Simulation summary

| formula | space group | case | method | remark | result | experiment |
|---|---|---|---|---|---|---|
| NiTa$_{2}$Se$_{7}$ | No. 12 | hole transport | r2SCAN + spin-orbit coupling | The undoped crystal's own electrons and holes change the coefficient by 10 μV/K or more up to 10²⁰ per cm³ at 300 K, up to 10²¹ at 600 K and up to 10²¹ at 900 K, and the second set's often at heavier doping and lower temperature too. Those values, of which some even have their sign reversed, hang on the overlap, and on giving electrons and holes the same relaxation time. r2SCAN can close a real gap. HSE06 gives these bands no gap | Seebeck coefficient at 900 K (doping 1e+18 per cm³) 5 μV/K; Seebeck coefficient at 900 K (doping 1e+19 per cm³) 6 μV/K; Seebeck coefficient at 900 K (doping 1e+20 per cm³) 11 μV/K; Seebeck coefficient at 900 K (doping 1e+21 per cm³) 48 μV/K | - |
| orthorhombic perovskite strontium plumbate | - | - | DFT-HSE06 | - | electronic permittivity 5.13; refractive index 2.27; birefringence 0.023; reflectance below the gap 0.150; electronic polarisability 10.2 Å³ per formula unit | - |
| InGaSb2 | I-42d | - | r2SCAN+rVV10 | - | mean linear thermal expansion (1000 K) 6.7 ppm/K; mean linear thermal expansion (1300 K) 6.7 ppm/K | - |
| Ag2SnSeS2 | Cmc21 | - | HSE06 + spin-orbit coupling | - | undoped conductivity over relaxation time (600 K) 0.00024 ×10¹⁸ per Ω m s; undoped conductivity over relaxation time (900 K) 0.013 ×10¹⁸ per Ω m s | - |
| Be3N2 | Ia-3 | - | DFT-r2SCAN | - | strongest Raman line 662 cm-1; strongest Raman line percent of area 31; strongest Raman line efficiency 25 ×10⁻⁹ per cm per sr; total Raman efficiency 80 ×10⁻⁹ per cm per sr; mean electronic permittivity 4.31 | - |
| ZrTl$_{2}$Se$_{3}$ | No. 11 | - | r2SCAN+rVV10 and r2SCAN | - | strongest infrared line 115 cm-1; strongest infrared line's intensity 916 km/mol; total infrared intensity 2184 km/mol; highest polar longitudinal frequency 249 cm-1 | - |
| Na3BS3 | C2/c | - | DFT-r2SCAN | - | highest phonon frequency 842 cm-1; highest longitudinal phonon frequency at gamma 842 cm-1; mean phonon frequency 247 cm-1; Debye temperature of the mean phonon frequency 473 K; widest phonon gap 284 cm-1; zero point energy 45.9 meV/atom | - |
| GaY$_{3}$C | No. 221 | hole transport | HSE06 + spin-orbit coupling | - | Seebeck coefficient at 300 K (doping 1e+18 per cm³) -33 μV/K; Seebeck coefficient at 300 K (doping 1e+19 per cm³) -30 μV/K; Seebeck coefficient at 300 K (doping 1e+20 per cm³) 8 μV/K; Seebeck coefficient at 300 K (doping 1e+21 per cm³) 41 μV/K | - |
| BaIrO$_{3}$ (barium iridate) | No. 15 | - | DFT-r2SCAN | - | theoretical band gap with spin-orbit coupling 0.00 eV | BaIrO3 (9R, C2/m): optical gap = 0.15 eV (single crystal, approximate, gap opening below the 180 K magnetic transition) |
| wurtzite BeO | P63mc | - | DFT-r2SCAN | - | mean static permittivity 7.2; mean polar phonon 136 meV; mean phonon 77 meV | static permittivity = 7.35 (293 K, dielectric measurement at 2 MHz) |
| V$_{2}$YGdO$_{8}$ | No. 119 | - | DFT-r2SCAN | - | mean on site force constant (Gd) 215 N/m; mean on site force constant (Y) 197 N/m; mean on site force constant (V) 816 N/m; mean on site force constant (O) 242 N/m | - |
| SnCa$_{3}$Se$_{4}$ | No. 123 | - | r2SCAN+rVV10 | - | vibrational free energy (50 K) 24 meV/atom; vibrational free energy (100 K) 20 meV/atom; vibrational free energy (200 K) -3 meV/atom; vibrational free energy (298 K) -38 meV/atom; vibrational free energy (600 K) -187 meV/atom; vibrational free energy (1000 K) -444 meV/atom | - |